Calculated properties

crystal; symmetry; case; theory; remark; result; lab value
Al3N7Sc4; R-3m, rhombohedral; -; r²SCAN; -; energy of formation -1.78 eV per atom; -
delafossite AgAlO2; R-3m, rhombohedral; -; PET-OMAD-S (machine-learned potential); -; bulk modulus 165 GPa; -
SrAgIn2Ge; I4mm; -; optB88-vdW; doubtful: it includes the strain energy of another functional's geometry; energy of formation -0.34 eV per atom; -
O2S; P212121, orthorhombic; -; LDA; -; computed band gap 2.25 eV; -
Hf2ZrRh; P4/mmm; -; SevenNet-0 (machine-learned potential); -; energy of formation -0.46 eV per atom; -
AlCuPdRh; F-43m, cubic; +3% isotropic strain within the (111) plane; PET-OMAD-S (machine-learned potential); -; lowest optical phonon at the zone centre (negative if imaginary) 147.6 cm⁻¹; -
Ti3CoIr2Al6; Cmmm; at 20 GPa; GGA-PBEsol; -; lowest optical phonon at the zone centre (negative if imaginary) 124.2 cm⁻¹; -
C2CrTi; R3m, rhombohedral; -; r²SCAN+rVV10; -; density of states within about 0.2 eV of the Fermi level 0.070 states/eV per atom; -
NiPt; R-3m, rhombohedral; +1.5% isotropic strain within the (10-10) plane; r²SCAN; -; lowest optical phonon at the zone centre (negative if imaginary) 123.7 cm⁻¹; -
zinc blende CdSe; F-43m, cubic; -3% isotropic strain within the (110) plane; BLYP; -; "energy relative to the unstrained cell 12.25 meV/atom; mean in-plane stress, positive in tension -2.103 GPa"; -
KO3Ta; Pm-3m, cubic; under +2.4% shear between [001] and [110]; PET-OMat-S (machine-learned potential); without LO-TO splitting; top optical phonon 518 cm⁻¹; unstrained KO3Ta (cubic perovskite, Pm-3m): highest zone-centre phonon = 838 cm⁻¹ (232 K, infrared reflectance)
AuCl6Cs2Cu; I4/mmm, tetragonal; -; r²SCAN; -; energy of formation -1.34 eV per atom; -
L12 Pt3Zr; Pm-3m, cubic; -; revTPSS; -; energy of formation -1.04 eV per atom; Pt3Zr (P63/mmc): formation enthalpy = -552 kJ/mol (298 K)
ordered In0.2Al0.8Sb0.6As0.4; R3m, rhombohedral; -; HISS+SOC; -; computed smallest direct gap 1.165 eV; -
PbS2Sn; P4/nmm, tetragonal; -; PET-OMAD-S (machine-learned potential); -; volume 24.7 Å³ per atom; -
LaO4V; I41/a, tetragonal; initial structure: I41/a; PET-OMAD-S (machine-learned potential); without LO-TO splitting; top optical phonon 804 cm⁻¹; LaO4V (P21/c): highest zone-centre phonon = 882 cm⁻¹ (single crystal, polarized Raman)
AsBa3Br3; Pm-3m, cubic; -; MS0; -; mean electron mass 0.43 electron masses; -
hexagonal GePd2; -; -2% isotropic strain within the (0001) plane; r²SCAN; -; "density of states within about 0.2 eV of the Fermi level 0.212 states/eV per atom; energy relative to the unstrained cell 5.361 meV/atom; mean in-plane stress, positive in tension -2.685 GPa"; -
CsCl-type HK; -; -2.4% isotropic strain within the (001) plane; PBE0; without LO-TO splitting; top optical phonon 450 cm⁻¹; -
AsCa2CdSb; Cmc21, orthorhombic; lattice fixed to that of Ca2MgAsSb; GGA-PBEsol; doubtful; static permittivity 18.9; -
SSeTlY; P-6m2, hexagonal; -; LC-ωPBE; without LO-TO splitting; top optical phonon 309 cm⁻¹; -
B20 RuSi; -; -; CHGNet 0.3.0 (machine-learned potential); -; lowest optical phonon at the zone centre (negative if imaginary) 50.46 cm⁻¹; -
AlGaSc; P-6m2, hexagonal; -; PET-OMAD-S (machine-learned potential); -; "shear modulus (Hill average) 59.68 GPa; Young's modulus (Hill average) 145.3 GPa; elastic constant C11 170.9 GPa; elastic constant C12 55.09 GPa; elastic constant C13 53.46 GPa; elastic constant C33 117.2 GPa"; -
CsHgNaS2; I-4m2, tetragonal; -; DD-RSH-CAM; -; computed band gap 2.42 eV; -
AgORb5STe; P4mm, tetragonal; -; HSE06; -; computed band gap 2.58 eV; -
Ga3VZn3; R-3m, rhombohedral; -; PBEsol+DMFT; -; computed band gap 0.00 eV; -
O6RuSrTe; P312, trigonal; ε_[0001] = -0.8%, uniaxial; mBJ; -; largest spin moment on one atom 1.550 μB; -
cubic perovskite BaMoO3; Pm-3m; +0.5% uniaxial strain along [001]; LDA (VWN); -; density of states within about 0.2 eV of the Fermi level 0.380 states/eV per atom; -
Al2MgNi; Cmcm, orthorhombic; -; N12; -; density of states within about 0.2 eV of the Fermi level 0.342 states/eV per atom; -
anti-ThCr2Si2-type BiGd2O2; -; ε_[001] = +1%, uniaxial; MACE-MPA-0 (machine-learned potential); -; volume 21.3 Å³ per atom; -
BiAlF6; R-3; -; r²SCAN+D4; doubtful: it includes the strain energy of another functional's geometry; energy of formation -3.22 eV per atom; -
rock salt CdS; Fm-3m, cubic; +2% isotropic strain within the (001) plane; GW (G₀W₀@HSE06); -; computed band gap 1.19 eV; unstrained CdS (wurtzite, zincblende): band gap = 2.42 eV (300 K, direct)